DFT-r2SCAN gives an In atom (bonded to 6 O; 3.72 Å from the defect) at an O vacancy holding one H (charge +1; as H on metal; the missing O was bonded to 2 In and 1 Ga; nearest metals Ga at 1.9 Å, In at 2.0 Å, In at 2.4 Å, Ga at 3.3 Å and Zn at 3.4 Å) in amorphous InGaZnO4 (cooled at 3 K/ps) (remark: such values missed their lab check, which had only other elements; a learned potential made the glass) a quadrupole coupling C_Q of ¹¹⁵In of -241 MHz and a field-gradient asymmetry η of 0.78.
DFT-r2SCAN predicts that the C_i defect in 4H-SiC (P63mc) (lowest-energy configuration for each charge state) (remark: not checked against measurements) has a lowest principal value of the elastic dipole (positive if it expands the crystal) (charge +1, Fermi level at the valence band top) of 7.6 eV, a middle principal value of the elastic dipole (positive if it expands the crystal) (charge +1, Fermi level at the valence band top) of 16.8 eV and a highest principal value of the elastic dipole (positive if it expands the crystal) (charge +1, Fermi level at the valence band top) of 26.8 eV.
r²SCAN with HSE06 band edges gives the Cu_i defect in HfO2 (Pca21) (optimal growth conditions for doping, Cu at 0 eV on a chemical-potential scale where the pure element is 0) (remark: a lower state may be missing; not checked against measurements) a formation energy with Fermi level at valence band top (charge +3) of -2.03 eV, a formation energy with Fermi level at valence band top (charge +2) of -1.37 eV, a formation energy with Fermi level at valence band top (charge +1) of 0.62 eV, a formation energy with Fermi level at valence band top (charge 0) of 5.54 eV, a formation energy with Fermi level at valence band top (charge -1) of 9.85 eV and a formation energy with Fermi level in mid gap of 3.66 eV.
DFT-PBEsol predicts that Heusler SnNi2Lu (Fm-3m) has a lattice constant a of 6.307 Å. In experiments on it, a = 6.345 Å (diffraction).
optB88-vdW//rev-vdW-DF2 gives CCHCHCHC* dissociation to CHCHC* + CHC* on NiSi2(111)-Si (remark: not checked against measurements; the surface itself rearranges) a reaction energy (each species adsorbed separately) of 0.44 eV.
RPBE//r²SCAN+rVV10 gives the reaction O-Ru(C5H5)* + N2H4 → O-Ru(NHNH2)* + CpH (co-reactant's ligand exchange; following O-H* + RuCp2 → O-Ru(C5H5)* + CpH; the grafted Ru is bonded to one O and one OH of the surface) on α-cristobalite SiO2(101) with 4.9 single Si-OH groups per nm² (1.63 nm² simulation cell) (remark: not checked against measurements) an adsorption energy before reaction (negative if bound) of -0.96 eV, a reaction energy (from the separated reactants to the separated products) of 2.06 eV, a reaction energy (from the separated reactants to the separated products, at the best site found) of 1.72 eV, a reaction energy (from the separated reactants to the adsorbed products, before desorption) of -0.01 eV and a desorption energy of the gaseous product of 2.06 eV.
HSE06 + Boltzmann transport with a constant mean free path gives TaNiB (Cmcm) (r2SCAN structure, axes c < a < b) (remark: the same calculation in r2SCAN missed its lab check; a component's sign depends on the scattering that is assumed; so anisotropic that a polycrystal's value can lie far from the mean) an ordinary weak-field Hall coefficient at 295 K (negative if electron-like) (field along a) of 0.707 ×10⁻¹⁰ m³/C, an ordinary weak-field Hall coefficient at 295 K (negative if electron-like) (field along b) of 4.74 ×10⁻¹⁰ m³/C, an ordinary weak-field Hall coefficient at 295 K (negative if electron-like) (field along c) of 3.23 ×10⁻¹⁰ m³/C and an ordinary weak-field Hall coefficient at 295 K (negative if electron-like) (averaged over directions) of 2.89 ×10⁻¹⁰ m³/C.
DFT-r2SCAN predicts that the Cl-for-Sc substitution at the coincidence-type interphase boundary between (111)-oriented Al3Sc and (0001)-oriented Ti (lowest-energy site, 1 solute per 0.87 nm², 1:4 coincidence of surface cells, 0° rotation, Ti strained -1.6% and -1.6%) (remark: an idealized interface, with no sites tried inside the Ti) has a shortest Cl-Ti distance from the solute of 2.38 Å, a shortest Cl-Al distance from the solute of 3.01 Å, a Hirshfeld magnetic moment of the Cl solute of 0.00 μB and a Voronoi volume of the Cl solute of 16.9 Å³.
r²SCAN+rVV10 gives an unsupported (100) slab of rutile TiO2 (space group P42/mnm) containing 6 cation layers (double-sided adsorption, 3 HCl per side per (2×2) cell of 54 Å²) (remark: the same calculation in HSE06 missed its lab check; sensitive to the arrangement of H; the k-mesh can miss a band edge) an ionisation energy (from the bulk band edge, face with the higher vacuum level) of 8.15 eV and an ionisation energy (from the bulk band edge, face with the lower vacuum level) of 8.08 eV.
PBE0-D3(BJ)//ωB97X-D3(BJ) predicts that gaseous Rh(C2H4) (name: (ethylene)rhodium) (remark: not checked against measurements) has a vertical ionization energy of 7.19 eV, an adiabatic ionization energy of 7.10 eV, a vertical electron affinity of 0.42 eV, an adiabatic electron affinity of 0.46 eV and an anion vertical detachment energy of 0.45 eV.
transition-state theory on HSE06-D3(BJ)//r²SCAN+rVV10 gives the reaction aniline → NHPh* + H* (by N-H scission) on hydroxylated (0001) face of hexagonal La2O3 at an areal OH density of 10.0 nm⁻² (surface cell area 1.20 nm², p = 10 Pa) (remark: r2SCAN+rVV10 missed its lab check on sticking probabilities; includes a rearrangement of the surface; the slab has a lower form; the surface has many forms, and lower ones may exist; with estimated vibrations) a log10 of the rate constant of the reaction from the adsorbed state in s⁻¹ (250 °C) of 10.2.
RPBE ΔSCF on r²SCAN+rVV10 geometries gives a Br atom (bonded to Ti, and to Ru of the surface; one of 2 alike) of intact adsorbed TiBr4 on clean (0001) surface of ruthenium (at a coverage of 0.99/nm²) (remark: its lab check passed, but had no case like this; partly dissociated, with a bond stretched by over 18%) a core-level Br 3d5/2 binding energy (from the Fermi level, calibrated to one measured line) of 69.14 eV.
r²SCAN+rVV10 predicts that a free-standing (-101) film of 8 cation layers cut from monoclinic (P21/c) ZrO2 (with 1 × (O added as a peroxide) on each face per 35 Å² cell) (remark: not checked against measurements) has a surface stress along the cell's 5.23 Å edge (positive if tensile) of -0.63 N/m, a surface stress perpendicular to the cell's 5.23 Å edge (positive if tensile) of 3.47 N/m and a magnitude of the shear surface stress along the cell's 5.23 Å edge of 0.31 N/m.
r²SCAN+rVV10 gives β-Si3N4(0001) with 6.0 F and 6.0 NH per nm² and adsorbed ClF3 (non-dissociative adsorption, θ = 0.67 nm⁻²) a net Bader charge on the adsorbate of -0.01 e and a vacuum level shift on adsorption of -0.02 eV.
transition-state theory on r²SCAN+rVV10 gives the reaction SiH4(g) + H* → SiH3* + H2(g) (exchange with a surface group; the two bonds swap partners) at a surface Ge atom next to Ge on H-terminated Si(001)-(2×1) (2.36 nm² simulation cell) (remark: not checked against measurements) a log10 of the rate of crossing the barrier in s⁻¹ (from the gas at 1 Torr, per free site, 400 °C) of -12.7, a log10 of the rate of crossing the barrier in s⁻¹ (from the gas at 1 Torr, per free site, 600 °C) of -8.9, a log10 of the rate of crossing the barrier in s⁻¹ (from the gas at 1 Torr, per free site, 800 °C) of -6.5 and a log10 of the rate of crossing the barrier in s⁻¹ (from the gas at 1 Torr, per free site, 1000 °C) of -4.8.
rev-vdW-DF2 predicts that the reaction Ti(NH)F3* → Ti(NH)F2* + F* on N/Ti-terminated TiN(100) (remark: this method puts whole depositions too far uphill) has a reaction energy (each species adsorbed separately) of 0.83 eV.
optB88-vdW//rev-vdW-DF2 gives N2H4(a) → NH2NH(a) + H(a) on the W(110) facet (remark: the same calculation in rev-vdW-DF2 missed its lab check) an activation barrier from the adsorbed reactant of 0.62 eV and an energy of the transition state relative to the gas-phase reactant of -1.18 eV.
transition-state theory on PBEsol gives a single Cu adatom at a close-packed step, with Ti in every second site of its edge, of Cu(100) (remark: the same calculation in r2SCAN+rVV10 missed its lab check on barriers; the added element's arrangement is assumed; the prefactor is assumed, and may be tenfold off) a rate per path of descending the step by exchange (25 °C) of 1.8e+07 s⁻¹, a rate per path of descending the step by exchange (100 °C) of 2.1e+08 s⁻¹, a rate per path of descending the step by exchange (250 °C) of 3.5e+09 s⁻¹ and a rate per path of descending the step by exchange (400 °C) of 1.6e+10 s⁻¹.
r²SCAN + Boltzmann transport predicts that bcc Mo(211) under a thin melt-quenched Ta layer (25×10¹⁸ atoms/m² layer, arithmetic mean of 2 samples, lateral supercell area 146 Å²) (remark: this method missed its lab check; a learned potential made the layer; so thin a layer can crystallize, which makes the result depend on the cell) has a diffuseness 1 - p of electron scattering (share of drift momentum lost, 0 if specular) of 0.682, an added resistivity times thickness per surface of a thick film (averaged over current directions) of 7.83 μΩ cm nm, an added resistivity times thickness per surface of a thick film (current along [1-1-1]) of 6.36 μΩ cm nm and an added resistivity times thickness per surface of a thick film (current along [01-1]) of 9.30 μΩ cm nm.
detailed balance with unit sticking on RPBE//rev-vdW-DF2 predicts that adsorbed MoO2Cl2 on β-phase Mo2N(001) with a mixed Mo–N termination (remark: the same calculation in rev-vdW-DF2 missed its lab check on binding energies) has a log10 of the desorption rate constant in s⁻¹ (200 °C) of -18.4, a log10 of the desorption rate constant in s⁻¹ (300 °C) of -11.9 and a log10 of the desorption rate constant in s⁻¹ (400 °C) of -7.4.
r²SCAN ΔSCF gives an O atom (neighbours In at 2.01 Å (which has 4 O), In at 2.09 Å (5 O), In at 2.12 Å (5 O)) in amorphous oxide with a metal composition of In:Ga:Zn = 2:1:1 (non-defective cell, melt-quench realization 1) (remark: not checked against measurements; a learned potential made the glass) a core-level O 1s binding-energy shift (relative to its element's mean in the defect-free film) of -0.10 eV.
HSE06 (partly with r²SCAN force constants) + T-matrix and Boltzmann transport predicts that the Be_Ge defect in diamond-cubic Ge (Fd-3m) (q = -2, defect density 1×10²⁰ cm⁻³, RTA at 300 K, without phonon-carrier scattering) (remark: the same calculation in r2SCAN missed its lab check on dopants that give free carriers; from a small supercell, whose images affect the defect strongly) has a phonon frequency (below which 50% of the heat is carried) of 1.3 THz and a phonon mean free path (below which 50% of the heat is carried) of 630 nm.
r²SCAN + transition-state theory predicts that H interstitial in amorphous In-Ga-O (In:Ga = 2:1) (averaged over sites) (remark: a learned potential made the glass; not checked against measurements; in r2SCAN it would probably ionise first at some sites) has a log10 of the lowest-barrier hop's rate per second (charge -1, H moves among the metals, at 100 °C) of 2.5, a log10 of the lowest-barrier hop's rate per second (charge -1, H moves among the metals, at 250 °C) of 5.6 and a log10 of the lowest-barrier hop's rate per second (charge -1, H moves among the metals, at 400 °C) of 7.1.
rev-vdW-DF2 on r²SCAN+rVV10 geometries gives the reaction Si-N + NH3 → Si-NH2 + H-N of one molecule with one Si-N bond in Hf2Si2O5N2 with an amorphous structure (at one 1.78 Å bond picked for a low transition state and for a low product, with the attacked Si bonded to 3 O and 1 N, and the leaving N to 3 Si at angles of 116° and 120° to the bond) (remark: the same calculation in r2SCAN+rVV10 missed its lab check on reaction energies; a learned potential made the glass; other bonds change too; the search is unsure in glasses with a metal) a reaction energy (from the free gas and the empty glass, negative if favourable) of -1.19 eV.